Computed values

ceria (CeO2) in Fm-3m, +3% shear strain between [001] and [110] by PBEsol+D4 → static permittivity 28; vs measured: unstrained CeO2 (Fm-3m): static permittivity = 23 (microwave dielectric resonator)
IrRbS2 in R-3m by GGA-PBEsol → static permittivity 11
Hf3O8Zr in P1 by r²SCAN → static permittivity 18
gamma-O2Te by GGA-PBEsol → static permittivity 17; vs measured: O2Te (P41212): static permittivity = 23.4 (single crystal, 298 K)
AgAlS4Sn in I-4, (001) biaxial strain, ε = -0.8% by GGA-PBEsol → static permittivity 10
AgAlTe2 in I-42d by GGA-PBEsol (remark: doubtful) → static permittivity 11
Ga2InLuN4 in P3m1 by GGA-PBEsol (remark: doubtful) → static permittivity 12
Al2C3N6 in R-3c by GGA-PBEsol → static permittivity 9
LiZn2InO4 in I-42m by r²SCAN+D3(BJ) → static permittivity 8
Ga5In3N8 in P3m1 by r²SCAN (remark: doubtful) → static permittivity 12
BaBi2Na2Sr in P-4m2 by r²SCAN+D3(BJ) → static permittivity 10
CdMg2Te4Zn in Pmm2, shear strain of +2.25% between the [010] and [100] directions by r²SCAN → static permittivity 9
CsInO4RbTl in P2/m by r²SCAN+D3(BJ) → static permittivity 13
Ba2H2Se in P-3m1, at 4 GPa by r²SCAN → static permittivity 9
KMg2NaP2 in P4mm by GGA-PBEsol → static permittivity 15
wurtzite CSi, shear strain of +2.25% between the [11-20] and [1-100] directions by GGA-PBEsol → static permittivity 11; vs measured: unstrained CSi (phase not stated): static permittivity = 9.72 (single crystal, infrared Lorentz oscillator parameter)